Computed values

| Formula | Space group | System | Functional | Remark | Result | measured |
|---|---|---|---|---|---|---|
| tetragonal EuAl4 | #139 | - | PBEsol | doubtful | D(E) averaged from about 0.2 eV below to about 0.2 eV above EF 0.410 states/eV per atom; spin polarisation near the Fermi level 31.62 % | - |
| W7Mo | P-4m2 | - | TPSS | - | D(E) averaged from about 0.2 eV below to about 0.2 eV above EF 0.334 states/eV per atom | - |
| hexagonal IrAl3 | #194 | - | PBE | - | D(E) averaged from about 0.2 eV below to about 0.2 eV above EF 0.240 states/eV per atom | - |
| hexagonal VNbS4 | #187 | - | LDA | - | D(E) averaged from about 0.2 eV below to about 0.2 eV above EF 0.928 states/eV per atom; largest local magnetic moment (spin contribution) 0.000 μ_B | - |
| MgAl2CSi | P3m1 | at 3 GPa | PBEsol | - | D(E) averaged from about 0.2 eV below to about 0.2 eV above EF 0.169 states/eV per atom | - |
| Ga2Sb3N4As | Imm2 | on the lattice of Ga2Al3N4As | LDA | doubtful | D(E) averaged from about 0.2 eV below to about 0.2 eV above EF 0.312 states/eV per atom | - |
| cubic MgNb3 | #223 | +2% (001) biaxial strain, out-of-plane dimension fixed | PBEsol | - | D(E) averaged from about 0.2 eV below to about 0.2 eV above EF 1.478 states/eV per atom; elastic strain energy 10.43 meV per atom; average in-plane stress (tensile positive) 5.016 GPa | - |
| MnP-type iron monophosphide | #62 | biaxial ε∥ = -3%, (010) plane | r2SCAN+rVV10 | doubtful | D(E) averaged from about 0.2 eV below to about 0.2 eV above EF 0.204 states/eV per atom | - |
| CsCl-type TiRu | - | - | SCAN | - | D(E) averaged from about 0.2 eV below to about 0.2 eV above EF 0.222 states/eV per atom; average Fermi velocity 6.665 10⁵ m/s | - |
| tetragonal NbSiC2 | #115 | - | r2SCAN | - | D(E) averaged from about 0.2 eV below to about 0.2 eV above EF 0.652 states/eV per atom; average Fermi velocity 3.384 10⁵ m/s | - |
| ThCr2Si2-type LaCo2Si2 | #139 | - | WC | - | D(E) averaged from about 0.2 eV below to about 0.2 eV above EF 0.787 states/eV per atom | - |
| monoclinic AuHgPbP2 | #8 | - | PBE | - | D(E) averaged from about 0.2 eV below to about 0.2 eV above EF 0.328 states/eV per atom | - |
| PbGe5C2 | P3m1 | - | rVV10 | doubtful: the k-mesh, or the interpolation on it, may be too coarse | D(E) averaged from about 0.2 eV below to about 0.2 eV above EF 0.240 states/eV per atom | - |
| NbMoN2 | P-3m1 | +3% biaxial strain in the (11-20) plane | LDA | - | D(E) averaged from about 0.2 eV below to about 0.2 eV above EF 0.426 states/eV per atom | - |
| cubic LiRhAl2 | #225 | - | optB86b-vdW | - | D(E) averaged from about 0.2 eV below to about 0.2 eV above EF 0.373 states/eV per atom; average Fermi velocity 8.154 10⁵ m/s; GH 60.45 GPa; modulus of elasticity (Hill average) 155.9 GPa; stiffness matrix element C11 161.0 GPa; stiffness matrix element C12 104.7 GPa | - |
| orthorhombic iron monoboride | #62 | under uniaxial strain of +1.2% in the [010] direction | PBEsol | - | D(E) averaged from about 0.2 eV below to about 0.2 eV above EF 0.813 states/eV per atom; spin polarisation near the Fermi level -78.60 %; largest local magnetic moment (spin contribution) 1.150 μ_B; elastic strain energy 0.743 meV per atom; uniaxial stress (tension positive) 2.559 GPa | unstrained FeB (Pnma): ordered moment = 1.1 μB (for Fe, 4 K, magnetisation) |
| Nb5C2N3 | R-3m | +2.4% biaxial strain in the (0001) plane | rSCAN | - | D(E) averaged from about 0.2 eV below to about 0.2 eV above EF 0.430 states/eV per atom | - |
| tetragonal MnFePd6 | #123 | - | PBEsol | - | D(E) averaged from about 0.2 eV below to about 0.2 eV above EF 0.722 states/eV per atom; spin polarisation near the Fermi level -11.09 %; largest local magnetic moment (spin contribution) 3.833 μ_B | - |
| orthorhombic dicobalt carbide | #58 | biaxial ε∥ = +2.4%, (001) plane | PBE | - | D(E) averaged from about 0.2 eV below to about 0.2 eV above EF 1.010 states/eV per atom; elastic strain energy 12.51 meV per atom; average in-plane stress (tensile positive) 8.662 GPa | - |
| monoclinic ReFeB8 | #12 | with the lattice vectors of CrFeB8 | PBE | - | D(E) averaged from about 0.2 eV below to about 0.2 eV above EF 0.239 states/eV per atom | - |
| body-centered cubic barium metal | - | - | PBE | - | D(E) averaged from about 0.2 eV below to about 0.2 eV above EF 1.257 states/eV per atom; average Fermi velocity 3.738 10⁵ m/s; GH 5.77 GPa; modulus of elasticity (Hill average) 14.24 GPa; stiffness matrix element C11 12.01 GPa; stiffness matrix element C12 7.35 GPa | shear modulus = 4.9 GPa (bcc), Young's modulus = 12.7 GPa (293 K, low reliability), C11 = 12.6 GPa (single crystal), C12 = 8 GPa (single crystal) |
| rhombohedral BaAg4PSb | #160 | - | PBEsol | doubtful: the average over energy may be far from the value at the Fermi level itself, and can even change the other way | D(E) averaged from about 0.2 eV below to about 0.2 eV above EF 0.173 states/eV per atom | - |
| hexagonal PdNi | #187 | biaxial ε∥ = +1.5%, (10-10) plane | AM05 | - | D(E) averaged from about 0.2 eV below to about 0.2 eV above EF 1.954 states/eV per atom; average Fermi velocity 2.192 10⁵ m/s; spin polarisation near the Fermi level -81.55 %; largest local magnetic moment (spin contribution) 0.871 μ_B; elastic strain energy 5.469 meV per atom; average in-plane stress (tensile positive) 4.462 GPa | - |
| monoclinic VPtTe4 | #10 | - | PBE | - | D(E) averaged from about 0.2 eV below to about 0.2 eV above EF 0.586 states/eV per atom; spin polarisation near the Fermi level 46.25 %; largest local magnetic moment (spin contribution) 1.548 μ_B | - |
| orthorhombic Ag3Cu3Sn2 | #38 | biaxial ε∥ = -2%, (010) plane | PBE | - | D(E) averaged from about 0.2 eV below to about 0.2 eV above EF 0.294 states/eV per atom; average in-plane stress (tensile positive) -1.887 GPa | - |
| tetragonal Fe4STe3 | #107 | - | r2SCAN+rVV10 | - | D(E) averaged from about 0.2 eV below to about 0.2 eV above EF 0.594 states/eV per atom; spin polarisation near the Fermi level 29.89 %; largest local magnetic moment (spin contribution) 2.502 μ_B | - |
| tetragonal molybdenum monoboride | #141 | under uniaxial strain of +2% in the [100] direction | PBEsol | - | D(E) averaged from about 0.2 eV below to about 0.2 eV above EF 0.342 states/eV per atom; elastic strain energy 5.712 meV per atom; uniaxial stress (tension positive) 8.829 GPa | - |
| TaNbRu2 | P4/mmm | -2.4% biaxial strain in the (001) plane | PBE | - | D(E) averaged from about 0.2 eV below to about 0.2 eV above EF 0.810 states/eV per atom; average in-plane stress (tensile positive) -7.533 GPa | - |
| trigonal Co2PdPtNi2 | #156 | - | PBE | - | D(E) averaged from about 0.2 eV below to about 0.2 eV above EF 1.177 states/eV per atom; spin polarisation near the Fermi level -72.43 %; largest local magnetic moment (spin contribution) 1.819 μ_B | - |
| C40 tantalum digermanide | - | under uniaxial strain of -1.5% in the [0001] direction | PBEsol | - | D(E) averaged from about 0.2 eV below to about 0.2 eV above EF 0.368 states/eV per atom; uniaxial stress (tension positive) -6.444 GPa | - |
| cubic HfCo2 | #227 | external pressure of 12 GPa | PW91 | - | D(E) averaged from about 0.2 eV below to about 0.2 eV above EF 1.177 states/eV per atom | - |
| orthorhombic TiVO4 | #65 | biaxial ε∥ = -2.4%, (100) plane | LDA | - | D(E) averaged from about 0.2 eV below to about 0.2 eV above EF 0.450 states/eV per atom; spin polarisation near the Fermi level 86.93 %; largest local magnetic moment (spin contribution) 0.956 μ_B | - |